At the SCAN+rVV10 level, niobium ruthenium oxide (NbRuO4) [Cmmm] (1:1 superlattice) (remark: doubtful: it includes the strain energy of another functional's geometry) shows a formation enthalpy of -2.1 eV/atom.

According to MS2, scandium carbide (Sc2C) [P-3m1] (remark: doubtful: it includes the strain energy of another functional's geometry) has a formation enthalpy of -0.5 eV/atom.

At the PET-MAD-S 1.6 (machine-learned potential) level, YOs2 intermetallic [Fd-3m] shows a formation enthalpy of -0.3 eV/atom. Experiment gives YOs2 (P63/mmc) a formation enthalpy of -74.4 kJ/mol (powder, direct synthesis calorimetry at 1473 K).

At the DFT (r2SCAN) level, iron nickel germanide (FeNiGe2) [P6/mmm] (1:1 superlattice) (remark: doubtful) shows a formation enthalpy of -0.1 eV/atom.

According to BEEF-vdW, Hf4Mo [C2/m] (remark: doubtful: it includes the strain energy of another functional's geometry) has a formation enthalpy of 0.0 eV/atom.

According to DFT (r2SCAN), calcium magnesium tantalum nitride (CaMgTaN3) [C2] has a formation enthalpy of -1.4 eV/atom.

At the MACE-MPA-0 (machine-learned potential) level, TiIr2 [C2/m] shows a formation enthalpy of -0.7 eV/atom.

At the DFT (LDA) level, NiAs-type ScTe (remark: doubtful: it includes the strain energy of another functional's geometry) shows a formation enthalpy of -1.3 eV/atom.

At the hybrid DFT (HSE06) level, Ni2Ga2Al intermetallic [P-3m1] shows a formation enthalpy of -0.6 eV/atom.

At the DFT (PBEsol) level, copper thallium indium selenide (Cu2TlInSe4) [P222_1] (2:2 superlattice) shows a formation enthalpy of -0.3 eV/atom.

According to rMS-RPBEl, BeCu2SiSe2S2 [Pm] (2 + 2 superlattice) (remark: doubtful: it includes the strain energy of another functional's geometry) has a formation enthalpy of -0.3 eV/atom.

At the DFT (r2SCAN) level, Zr6CdIn intermetallic [Pm-3] (1:1 superlattice) shows a formation enthalpy of -0.2 eV/atom.